MACE-MPA-0 (machine-learned potential) run on Mg2Y2Ag3Au in I4mm finished: volume = 21.3 Å^3/atom
PBEsol run on Cu2Sb2O2SSe in P4mm finished: volume = 15.4 Å^3/atom
PET-OMat-S (machine-learned potential) run on V5Sb4 in I4/m finished: volume = 18.8 Å^3/atom
PBEsol run on ScNiCuSn in F-43m finished: volume = 15.2 Å^3/atom
r²SCAN run on Co2PdNi2 in I4/mmm finished: volume = 11.6 Å^3/atom
SevenNet-0 (machine-learned potential) run on Y2Sc2Cu4O4Te3Se in I4mm finished: volume = 17.6 Å^3/atom
SG4 run on Zn4SeSTe2 in I-4 finished: volume = 24.1 Å^3/atom
PBEsol run on MgRh4Se8 in F-43m finished: volume = 21.8 Å^3/atom
r²SCAN+D3(BJ) run on C7NH3Se in P1 finished: volume = 11.7 Å^3/atom
PET-OMat-S (machine-learned potential) run on HoTiGe in P4/nmm finished: volume = 20.8 Å^3/atom [observed: volume 20.34 Å³/atom (diffraction)]
PBEsol run on ordered LiTe0.5S1.5 in P21/c finished: volume = 19.4 Å^3/atom
r²SCANh run on Y2VAsO8 in I-4 finished: volume = 11.7 Å^3/atom
HSE06 run on MgLu2TiO6 in R-3 finished: volume = 11.4 Å^3/atom
vdW-DF-C09 run on CoCuCrS4 in P222 finished: volume = 18.6 Å^3/atom
PET-MAD-S 1.6 (machine-learned potential) run on Sc2HfGa in P4/mmm finished: volume = 21.0 Å^3/atom
r²SCAN run on YLuSc2In2O in Cmcm finished: volume = 22.0 Å^3/atom